First-principles data

Calculations on CaSrB12O8N8 (space group Pc, #7) with HSE yield a formation energy of -2.0 eV/atom.
Calculations on the yttrium tantalum oxide YTa2O6 (space group Pmc2_1, #26) (wavelength: 633, thickness: 10) with r²SCAN yield a redness a* of 13, a yellowness b* of -13, a chroma C* of 19, a share of sunlight that a flat surface absorbs of 73 %, a transmittance of daylight through a film 10 nm thick of 94 % and a width of the hyperbolic range of photon energy of 0.05 eV.
Calculations on sulvanite-type TaCu3Se4 (space group P-43m, #215) with DD-RSH-CAM with spin-orbit coupling yield a calculated excess of the least direct gap over the band gap by DD-RSH-CAM of 0.62 eV.
With r2SCAN+rVV10, we obtain for NaCl-type InTe a least plasma energy over polarisations of 6.73 eV, a ratio of the second-greatest to the greatest of the three principal plasma energies of 1, a share of sunlight that a flat surface absorbs of 38 %, a plasmonic quality −ε1/ε2 at 350 nm of 0.09, a reflectance at 350 nm of 47 % and a contrast of the reflectance between polarisations at 350 nm of 0 points.
With r²SCAN, we obtain for the lead rhenium oxide PbRe4O12 (space group Im-3m, #229) a volume of 13 Å³/atom.
With r²SCAN, we obtain for Pa2Fe3Co intermetallic (space group Cmcm, #63) (wavelength: 633, thickness: 10) a yellowness b* of 1, a chroma C* of 1, a share of sunlight that a flat surface absorbs of 37 %, a transmittance of daylight through a film 10 nm thick of 12 %, a width of the hyperbolic range of photon energy of 0.00 eV and a contrast of the reflectance between polarisations at 633 nm of 1 points.
In experiments on WSeS (alloy, P63/mmc), the optical gap is 1.77 eV (1 layer, micro-photoluminescence peak). Calculations on WSeS (space group P-6, #174) with HSE yield a calculated least direct gap of 1.25 eV.
As measured, GeO2 (rutile, P42/mnm) has a band gap of 4.68 eV (10 K, optical absorption). Calculations on GeO2 (space group C2/c, #15) with r²SCAN yield a calculated band gap of 3.9 eV.
Calculations on Na2ZnSn5 intermetallic (space group Cc, #9) with r²SCAN yield a density of 5.16 g/cm³ and a cohesive energy of 2.66 eV/atom.
With r²SCAN, we obtain for LaY2Al9 intermetallic (space group R-3m, #166) a density of 3.89 g/cm³, an energy above competing phases of 28 meV/atom, a cohesive energy of 4.16 eV/atom and a states at Fermi level of 0.44 per eV per atom.
Calculations on ZnSb2 (space group P41212) (temperature: 600, carriers: electrons, doping: 19) with r2SCAN's bands with HSE06's correction to the gap (with spin-orbit coupling) yield a calculated band gap with spin-orbit coupling of 1.27 eV.
With r2SCANh, we obtain for the rubidium copper aluminum telluride Rb2CuAl3Te6 (space group C2/c, #15) a calculated least direct gap of 2.75 eV, a density of 4.36 g/cm³ and an energy above competing phases of -1 meV/atom.
Calculations on Ce2Ta3Nb3Se6S6 (space group P-62m) with HSE yield a calculated least direct gap of 0.64 eV.
Calculations on DyLu3Hg4 intermetallic (space group Im-3m, #229) with GGA-PBEsol yield a density of 13.18 g/cm³, an energy above competing phases of 2 meV/atom and a states at Fermi level of 0.76 per eV per atom.
Calculations on the (100) surface of RuPtAl2 (space group P21) with r²SCAN yield a surface energy of 1.9 J/m2.
With r2SCAN+rVV10, we obtain for the (110) face of HgBaGeSe4 (space group Ama2, #40) a surface energy of 0.4 J/m2.
Calculations on Ti4ZnCdCa2O12 (space group Pmmn, #59) with r2SCANh yield a volume of 11 Å³/atom.
With r²SCAN, we obtain for Nb3Mo2Tc3 (space group Pmmm) a volume of 16 Å³/atom.
Calculations on CaAuAl intermetallic (space group Pnma, #62) with r²SCAN yield a volume of 21 Å³/atom.
With r2SCAN+rVV10, we obtain for YSi3O (space group P-3m1, #164) a net magnetic moment of 0.0 μB/atom.
With r²SCAN, we obtain for the calcium iron nitride Ca3FeN3 (space group P6_3/m, #176) a net magnetic moment of 0.0 μB/atom.
With r²SCAN, we obtain for the aluminum zirconium nitride Al3Zr10N16 (space group R-3m, #166) a contrast of the reflectance between polarisations at 555 nm of 2 points.
Calculations on PbBi2S4 (space group R-3m) with r2SCAN+rVV10 yield a formation energy of -0.5 eV/atom.
With r²SCAN, we obtain for LiPtCu6 intermetallic (space group Fm-3m, #225) a bulk modulus of 152 GPa.
With r²SCAN, we obtain for the gallium aluminum oxide GaAlO3 (space group R32, #155) a net magnetic moment of 0.0 μB/atom.
Calculations on the (111) face of sodium calcium lanthanum telluride Na6CaLaTe2 (space group P4/nmm, #129) with r²SCAN yield a surface energy of 0.3 J/m2.
Calculations on Ag2InGaTe2Se2 (space group C2) (temperature: 900, bands: hse06, carriers: holes, doping: 19) with phonons at Γ and the response to a field (r2SCAN) yield a static permittivity, as AMSET was given it of 11.8 and a polar phonon's effective energy of 21 meV.
With r2SCAN+rVV10, we obtain for ZnBe5As2Se3 (space group Imm2, #44) a calculated least direct gap of 1.42 eV.
Calculations on the yttrium palladium selenide YPd3Se4 (space group Pm-3n, #223) with r²SCAN yield a volume of 21 Å³/atom.
Calculations on the lanthanum bismuth oxide La3BiO7 (space group Cmcm, #63) with HSE yield a calculated least direct gap of 3.20 eV, a density of 7.04 g/cm³ and an energy above competing phases of -43 meV/atom.
Experiment gives CrN (Fm-3m) a highest zone-centre phonon of 403 cm⁻¹ (film, 300 K, far-infrared ellipsometry). With HSE, we obtain for rock-salt CrN a highest vibration at Γ, without the longitudinal shift, in HSE06 of 416 cm⁻¹, a strength of the strongest infrared line in HSE06 of 4047 km/mol per formula unit, a strength per volume of all the infrared lines in HSE06 of 227.98 km/mol per Å³, a share of the strongest infrared line in the strength of all, in HSE06 of 100 % and a frequency of the strongest infrared line in HSE06 of 416 cm⁻¹.
With r²SCAN, we obtain for the (311) face of Mg2PtHg intermetallic (space group Fm-3m, #225) a surface energy of 0.8 J/m2.